formula, symmetry, case, theory, remark, result, lab value
trisilicon tetranitride, "P6_3/m, no. 176", "at 20 GPa, started as P63/m", PET-MAD-S 1.6 (machine-learned potential), -, volume 10 A^3/atom, "Si3N4 (P63/m) at ambient pressure: volume = 10.39 Å³/atom (200 K, diffraction)"
SeSnTe, -, two-dimensional structure, r2SCAN, doubtful: the gap is so narrow that the bands may be crossed or inverted, calculated minimum direct band gap 0.757 eV, -
BiTe, Fm-3m, +0.5% biaxial strain in the (110) plane, PBE, -, calculated electronic band gap 0.0 eV, -
As4BaMg4Sr, "P-3m1, no. 164", -, PBE, -, electron effective mass 0.48 mₑ, -
Al2GaP3, "I-4m2, no. 119", +2% biaxial strain in the (100) plane, PBEsol, -, static ε_r 12, -
GaInS2, -, "two-dimensional structure, on the lattice of InGaSe2", PBE+D3(BJ), doubtful, ionisation energy 6.1 eV, -
Al2PAs, F-43m, -, TPSS, -, electron effective mass 0.31 mₑ, -
AgCuSn2, "P-3m1, no. 164", -, PBEsol, -, mass per unit volume 8.348 g/cm³; mean distance to the closest neighbouring atom 2.661 Å; length of lattice vector a 4.215 Å; mean bond length between the Ag site and its 8 nearest neighbours 2.810 Å, -
Si3C, R3m, -, PBEsol, -, N(E) within ~0.2 eV of E_F 0.230 states/eV per atom; mean Fermi speed 8.258 10⁵ m/s, -
CdMg10Pb, "P-62m, no. 189", -, PBE, -, formation enthalpy 0.0 eV atom⁻¹, -
Ga4TeSeS2, P3m1, -2% biaxial strain in the (0001) plane, LDA, -, volume 23 A^3/atom, -
Co2IrNiPt4, "P4/mmm, no. 123", -, PBEsol, -, N(E) within ~0.2 eV of E_F 1.569 states/eV per atom; spin polarisation near the Fermi level -48.01 %; highest spin moment of any atom 1.666 μ_B, -